Simulation summary

GGA-PBEsol gives cristobalite-type GeO₂ [P4₁2₁2] (+0.5% strain applied along the [110] axis) an εs of 5.7. When unstrained GeO2 (phase not stated) is measured, the static permittivity is 7.44 (in the basal plane, 298 K, infrared).

MS2 gives Al2 N7 Sc5 [C2/m] (remark: doubtful: it includes the strain energy of another functional's geometry) a heat of formation of -1.76 eV/atom.

GGA-PBEsol gives Fe5Pt2Ni3 [P4/mmm] (+0.5% biaxial strain in the (001) plane) a unit-cell parameter a of 2.605 Å, a cell parameter along the c axis of 17.64 Å, a D_calc of 11.73 g cm⁻³, a nearest-neighbor distance averaged over all atoms of 2.519 Å, a minimum distance from Pt to its nearest neighbors of 2.605 Å and a first-shell Pt bond distance (max.) of 2.656 Å.

r²SCAN gives ordered NiAs₀.₅Sb₀.₅ [P6̄m2] ([112̄0] axis strained by +3%, remaining dimensions unchanged) a density of electronic states g(E) within roughly 0.2 eV on either side of the Fermi level of 0.513 states/eV per atom, a mean Fermi velocity ⟨vF⟩ of 5.909 10⁵ m/s, a ΔE vs. the undeformed cell of 8.824 meV/atom and a uniaxial stress σ (positive in tension) of 5.679 GPa.

PW91 predicts that a sheet of AlN has a valence band maximum below the vacuum level of 5.37 eV.

PBEsol0 gives Mo2Se3Te [P3m1] (-0.8% biaxial strain in the (0001) plane) a calculated smallest direct gap of 2.396 eV. When Mo2Se3Te (alloy, P63/mmc) is measured, the optical gap is 1.42 eV (1 layer, photoluminescence peak).

GGA-PBE predicts that Pb1 S4 Sn1 Ta2 [P6̄m2] (remark: doubtful: it includes the strain energy of another functional's geometry) has a heat of formation of -0.86 eV/atom.

GGA-PBEsol gives a nanosheet of S2 V1 (+3% in-plane uniaxial strain perpendicular to the shortest lattice vector, other dimensions fixed) a spin polarization around the Fermi energy of -19.34 %, a maximum local spin moment of 0.725 μ_B, a ΔE vs. the undeformed cell of 7.760 meV/atom and a uniaxial stress (tension positive) of 2.979 N/m.

GGA-PBEsol gives delafossite CuYO2 [R-3m] a me* of 0.65 mₑ.

GGA-PBEsol gives Ag1 As2 Cu1 S2 [Pmn2₁] (-1% strain applied along the [100] axis) a unit-cell parameter a of 3.771 Å, a b of 11.70 Å, a cell parameter along the c axis of 5.625 Å, a D_calc of 5.157 g cm⁻³, a nearest-neighbor distance averaged over all atoms of 2.300 Å and a minimum distance from Ag to its nearest neighbors of 2.465 Å.

GGA-PBEsol gives Ba1 S6 Sr1 V2 [P6̄m2] (remark: doubtful: it includes the strain energy of another functional's geometry) a heat of formation of -1.38 eV/atom.

GGA-PBEsol predicts that Nb1 W1 [Pm3̄m] has a volume per atom of 16.5 Å^3/atom.

GGA-PBEsol gives NiCoPt2 [Cmmm] (+2% biaxial strain in the (010) plane, other dimensions held) a nearest-neighbor distance averaged over all atoms of 2.641 Å, a minimum distance from Ni to its nearest neighbors of 2.641 Å and a first-shell Ni bond distance (max.) of 2.726 Å.

MEAM (force field) gives 4H-SiC (under biaxial strain of -3% in the (0001) plane) a ΔE vs. the undeformed cell of 35.76 meV/atom and an average in-plane normal stress (+ tensile, − compressive) of -18.32 GPa.

GGA-PBE gives Ta2NbVO10 [Pm] a calculated VBM–CBM gap of 1.39 eV.

GGA-PBE gives ordered Sn₀.₅Si₀.₅O₂ [Cc] a calculated smallest direct gap of 2.866 eV.

PBE+D3(BJ) predicts that Cd2HgS2Se [P3m1] has a heat of formation of -0.48 eV/atom.

MACE-MPA-0 (machine-learned potential) predicts that KLaHf2O6 [Pmm2] has a heat of formation of -3.45 eV/atom.

r²SCAN predicts that K2SnCl6 [P21/c] (+0.8% biaxial strain in the (010) plane) has a me* of 0.77 mₑ.

HSE gives Ga1 O3 Y1 [R32] a calculated smallest direct gap of 5.110 eV.

SevenNet-l3i5 (machine-learned potential) predicts that Fe4 Ni3 [Immm] has a volume per atom of 11.3 Å^3/atom.

r²SCAN predicts that Al1 Mn3 [I4/mmm] (remark: doubtful: it includes the strain energy of another functional's geometry) has a heat of formation of -0.15 eV/atom.

AM05 predicts that CsCl-type CoGa (-3.6% strain applied along the [110] axis) has a volume per atom of 11.4 Å^3/atom. In the lab, unstrained CoGa (Pm-3m) shows a volume of 11.92 Å³/atom (diffraction).

GFN1-xTB (tight binding) predicts that Ge5C3 [Pm] has a calculated VBM–CBM gap of 0.00 eV.

r²SCAN gives L12 Pd3Mn [Pm-3m] a density of electronic states g(E) within roughly 0.2 eV on either side of the Fermi level of 0.770 states/eV per atom, a mean Fermi velocity ⟨vF⟩ of 4.207 10⁵ m/s, a spin polarization around the Fermi energy of -35.67 % and a maximum local spin moment of 4.148 μ_B. When Pd3Mn (tetragonal, I4/mmm) is measured, the ordered moment is 4.1 μB (for Mn, 77 K).

rev-vdW-DF2 gives Al1 Sb1 [F4̄3m] (constrained to the GaSb lattice) a Poisson's ratio (Hill) of 0.256, a longitudinal sound velocity vl (polycrystalline) of 4.635 km/s, a transverse acoustic velocity vT in polycrystalline form of 2.656 km/s and a Debye characteristic temperature from elastic data of 282.3 K. Experimentally, unstrained Al1 Sb1 (F-43m) has a Poisson's ratio of 0.26 (polycrystal, 298 K), a longitudinal speed of sound of 4.85 km/s (298 K), a transverse speed of sound of 2.84 km/s and a Debye temperature of 292 K (referred to 0 K).

MACE-MPA-0 (machine-learned potential) predicts that fluorite-type PtGa₂ [Fm3̄m] has an incompressibility of 90 GPa.

r²SCAN predicts that Al1 Ga2 In1 Sb4 [Pmm2] (-2.4% equibiaxial strain in (001), other strain components zero) has a nearest-neighbor distance averaged over all atoms of 2.645 Å, a minimum distance from Ga to its nearest neighbors of 2.623 Å and a first-shell Ga bond distance (max.) of 2.632 Å.

MACE-MPA-0+D3(BJ) (machine-learned potential) gives LiCl [P63mc] a lowest zone-center optical phonon frequency (negative if imaginary) of 63.78 cm⁻¹.

GGA-PBE gives a sheet of Hf2ZrS6 a calculated VBM–CBM gap of 1.13 eV.

BLYP gives ScAl3C3 [P63/mmc] (+2.25% biaxial strain in the (0001) plane) a lowest zone-center optical phonon frequency (negative if imaginary) of -74.57 cm⁻¹.

PW91 gives a nanosheet of Ge1 Te1 a lowest zone-center optical phonon frequency (negative if imaginary) of 66.56 cm⁻¹.